DFT results

At the LDA level, PoTe3Cl4 (Cm) (remark: doubtful: it relaxed to a cell whose proportions differ from the given one's by over 8%) shows a bulk elastic modulus of 26 GPa.

At the r²SCAN level, Cd3Hg2S5 (R3m) (-3% uniaxial strain along [0001], other dimensions held) shows a lowest optical-branch frequency at the BZ center (negative for an imaginary mode) of 17.09 1/cm.

At the GGA-PBEsol level, Ca2SiF8 (C2/m) shows a Voigt–Reuss–Hill shear modulus of 25.78 GPa, a VRH-averaged elastic modulus E of 69.08 GPa, a νH of 0.340, a polycrystalline longitudinal elastic wave velocity vl of 5.761 km/s and a transverse sound velocity vt of the polycrystalline aggregate of 2.837 km/s.

According to r2SCANh, ordered Cd0.75Zn0.25S0.5Te0.5 (P3m1) (at 3 GPa) has a calculated min. direct gap of 1.107 eV.

At the r²SCAN level, Sr3YAl8 (P3m1) (on the lattice of Ca3YAl8) shows a mean nearest-neighbor separation of 2.936 angstrom and an average nearest-neighbor distance at the 16-coordinate Sr site of 3.334 angstrom.

At the r²SCAN level, KZn2InSe4 (I222) shows a formation energy per atom of -0.81 eV per atom.

At the LDA level, CaPtO3 (Cmcm) shows a volume of 10.9 Å^3/atom. Experimentally, CaPtO3 (Cmcm) has a volume of 11.40 Å³/atom (diffraction).

At the PET-MAD-S 1.6 (machine-learned potential) level, In2Ga2AsSb3 (P3m1) shows an elastic constant C44 of 20.69 GPa, a νH of 0.279, an empirical Vickers hardness estimate of 3.709 GPa, a polycrystalline longitudinal elastic wave velocity vl of 3.808 km/s, a transverse sound velocity vt of the polycrystalline aggregate of 2.108 km/s and an elastic Debye temperature θD of 224.1 K.

At the PBEsol+D3(BJ) level, ordered CuBS1.5Se0.5 (C2) shows an electron effective mass of 0.47 m_0.

According to LDA, chalcopyrite CGSe has a volume of 21.0 Å^3/atom. In the lab, CuGaSe2 (I-42d) shows a volume of 21.76 Å³/atom (293 K, diffraction).

According to HSE, ScCu4ZnAl2 (P4/mmm) has a density of states N(E) averaged over approximately EF ± 0.2 eV of 0.273 states/eV per atom.

According to GGA-PBEsol, Ba2Sn (I4/mmm) has a calculated density of 5.076 g/cm^3, a unit cell dimension a of 4.357 angstrom and an average nearest-neighbor distance at the 8-coordinate Sn site of 3.536 angstrom.

According to AM05, YHfIr2Al (I-4m2) has a formation energy per atom of -0.80 eV per atom.

According to HSE, B6N5Sb (Pmm2) has a density of states N(E) averaged over approximately EF ± 0.4 eV of 0.082 states/eV per atom.

At the r²SCAN level, CuPt-ordered GaAs0.5Sb0.5 (R3m) shows a volume of 25.8 Å^3/atom.

At the GGA-PBEsol level, WRu2VC4 (Pmm2) shows a lowest optical-branch frequency at the BZ center (negative for an imaginary mode) of 168.9 1/cm, an EPC constant λ of 0.175 and a conduction-electron mean free path at 300 K of 17.00 nm.

According to PET-MAD-S 1.6 (machine-learned potential), SrLaAg2Pb2 (P-3m1) (remark: without LO-TO splitting) has a maximum zone-center phonon frequency (no LO-TO splitting) of 133 1/cm.

According to HSE, ordered Mg0.5Cd0.25Hg0.25Se (Pm) has a lowest optical-branch frequency at the BZ center (negative for an imaginary mode) of 23.61 1/cm.

At the RPA@r2SCAN level, KCuC2 (P4/mmm) shows a formation energy per atom of 0.19 eV per atom.

According to PET-OMat-S (machine-learned potential), SrAuIn2Ge (I4mm) (+1% uniaxial strain along [110]) has an elastic strain energy of 0.526 meV per atom and an applied uniaxial stress (σ > 0 for tension) of 0.626 GPa.

At the PET-MAD-S 1.6 (machine-learned potential) level, BaAuGaGe2 (I-4m2) shows a lowest optical-branch frequency at the BZ center (negative for an imaginary mode) of 14.15 1/cm.

According to HSE06+D3, Ca2Al2Se5 (P-3m1) (+1.5% biaxial strain in the (0001) plane, other dimensions held) has a mean nearest-neighbor separation of 2.539 angstrom, a shortest Ca nearest-neighbour distance of 2.864 angstrom and a maximum distance from Ca to its first-shell neighbors of 2.931 angstrom.

According to LDA, Zn5S3Te2 (Imm2) has an electron effective mass of 0.11 m_0.

According to rev-vdW-DF2, TiSi2-type RuAl2 (-1% biaxial strain in the (100) plane) has an elastic strain energy of 3.367 meV per atom and a direction-averaged in-plane stress σip (positive for tension) of -3.938 GPa.